Computed values

| Compound | Space group | Case | Method | Remark | Highest-frequency Γ mode without LO–TO splitting [cm⁻¹] | measured |
|---|---|---|---|---|---|---|
| KLi3TiS4 | P-43m, No. 215 | - | PET-MAD-S 1.6+D3(BJ) (machine-learned potential) | without LO-TO splitting | 479 | - |
| SrAg2PtGe | I4mm, No. 107 | - | DFT (PBEsol) | without LO-TO splitting | 242 | - |
| Ag2PbBr4 | C2/m | +1.5% biaxial strain in the (010) plane, other dimensions held | DFT (PBEsol) | without LO-TO splitting | 160 | - |
| NbGaF6 | P312, No. 149 | - | r2SCAN meta-GGA | doubtful: it relaxed to a cell whose proportions differ from the given one's by over 8%; without LO-TO splitting | 660 | - |
| SnSi7 | Pmm2, No. 25 | at 1 GPa | DFT (PBEsol) | without LO-TO splitting | 502 | - |
| CeCuGe | P6_3/mmc, No. 194 | -1.6% biaxial strain in the (0001) plane | PET-OMat-S (machine-learned potential) | without LO-TO splitting | 241 | - |
| zinc-blende SiGe | F-43m | +2.4% uniaxial strain along [001] | PET-OMAD-S (machine-learned potential) | without LO-TO splitting | 401 | Si0.5Ge0.5 (diamond-type random alloy, Fd-3m): highest zone-centre phonon = 490 cm⁻¹ (film, 300 K, Raman scattering) |
| MgCaO2 | R-3m, No. 166 | -0.8% biaxial strain in the (0001) plane | r²SCAN+D3(BJ) | without LO-TO splitting | 545 | - |
| InAlBi2 | P-4m2, No. 115 | - | PET-OMAD-S (machine-learned potential) | without LO-TO splitting | 280 | - |
| ZrAgZn4 | F-43m, No. 216 | - | DFT (PBEsol) | without LO-TO splitting | 289 | - |
| TiV2Sb | P42/mmc | - | HSE06 hybrid DFT | without LO-TO splitting | 326 | - |
| Lu2ScSn3O6 | C2/m, No. 12 | - | MACE-MPA-0 (machine-learned potential) | without LO-TO splitting | 454 | - |
| Ga6N2P3As | P3m1, No. 156 | +1% biaxial strain in the (0001) plane | MACE-MPA-0 (machine-learned potential) | without LO-TO splitting | 507 | - |
| boron nitride | F-43m, No. 216 | +2% uniaxial strain along [001] | r²SCAN+D3(BJ) | without LO-TO splitting | 1040 | unstrained BN (zinc blende, F-43m): highest zone-centre phonon = 1055 cm⁻¹ (UV Raman) |
| AgCl3 | R-3m | - | PET-MAD-S 1.6 (machine-learned potential) | without LO-TO splitting | 276 | - |
| LaTiNO2 | I2_12_12_1, No. 24 | - | r2SCAN meta-GGA | without LO-TO splitting | 859 | - |